1. KHBr2 (R-3m, #166): BEEF-vdW volume 38.1 A^3/atom
2. ScAuSe2 (P3m1, #156): PET-OMAD-S+D3(BJ) (machine-learned potential) (remark: doubtful: the cell is unstable against strain in DFT) elastic stiffness coefficient c11 69.15 GPa, elastic stiffness coefficient c12 98.65 GPa, elastic stiffness coefficient c13 77.12 GPa, elastic stiffness coefficient c33 105.6 GPa, elastic stiffness coefficient c44 -21.21 GPa
3. NiAs-type SnIr, biaxial ε∥ = +0.75%, (11-20) plane: DFT-LDA volume 19.1 A^3/atom; vs experiment: unstrained SnIr (P63/mmc): volume = 19.05 Å³/atom (diffraction)
4. PtBi2SnO6 (R3), on the lattice of PtIn2SnO6: DFT (r2SCAN) theoretical bandgap energy 0.00 eV
5. Sc5CN4 (I4/m, #87): DFT (r2SCAN) volume 11.7 A^3/atom
6. HgMg5S4Se2 (P3m1, #156), (11-20) plane strained biaxially by -4.5%, remaining dimensions unchanged: hybrid DFT (HSE06) theoretical bandgap energy 2.41 eV
7. CrLiCs2H6 (P-3m1, #164): MS2 volume 16.9 A^3/atom
8. GaInN2 (Cmmm, #65): DFT (PBEsol) ΔHf 1.04 eV/atom
9. Xe (P63/mmc): HSE06+D3 lowest ω_opt(Γ) (< 0 if imaginary) 12.28 cm⁻¹
10. NiEuSi3 (I4mm, #107): BEEF-vdW (remark: doubtful: it includes the strain energy of another functional's geometry) ΔHf -0.52 eV/atom
11. Cd2Hg3S5 (R3m): BEEF-vdW ΔHf -0.31 eV/atom
12. AlGaPAs (Pmm2, #25), biaxial ε∥ = +2.25%, (100) plane: GFN1-xTB (tight binding) strain energy 8.801 meV per atom, mean in-plane stress σ∥ (positive = tensile) 2.750 GPa
13. LiNa2SbSe4 (I-4, #82): DFT (r2SCAN) (remark: doubtful: it relaxed to a cell whose proportions differ from the given one's by over 8%) volume 27.7 A^3/atom
14. H8TiAs2F6 (P-3m1, #164): DD-PBE0 theoretical minimum direct band gap 9.335 eV
15. La2Mo4O15 (P21/c), +0.5% biaxial strain in the (001) plane: DFT (PBEsol) theoretical minimum direct band gap 3.253 eV
16. Sn3SiO8 (I-42m, #121): vdW-DF2 theoretical minimum direct band gap 0.433 eV
17. Fe4CoSe8 (C2/m): DFT (PBEsol) N(E) within ~0.4 eV of EF 0.810 states/eV per atom, spin polarisation near the Fermi level 5.20 %, maximum local spin moment 1.126 μB
18. PdRu3Sc4 (Cmmm, #65): DFT (PBEsol) volume 16.1 A^3/atom
19. NbTi2SiC4 (P3m1): DFT (r2SCAN) ΔHf -0.23 eV/atom
20. GaIn3NAs3 (R3m, #160): hybrid DFT (HSE06) N(E) within ~0.2 eV of EF 0.083 states/eV per atom
21. Hg2Cd2STe3 (P3m1, #156), biaxial ε∥ = -0.5%, (0001) plane: DFT (r2SCAN) volume 32.7 A^3/atom
22. SnHfO4 (Cmmm, #65): TM theoretical bandgap energy 2.49 eV
23. BiAgSr2 (P4/mmm, #123), initial symmetry P4/mmm, configuration 2: rSCAN N(E) within ~0.2 eV of EF 0.300 states/eV per atom, average band velocity magnitude at EF 5.412 10⁵ m/s
24. Ru4TaNb3 (P4/mmm, #123): PBEsol+DMFT largest paramagnetic-state d-shell local moment at long times 0.132 μB, highest instantaneous on-site magnetic moment of the d electrons 1.736 μB, ratio of the quasiparticle effective mass to the band mass 1.149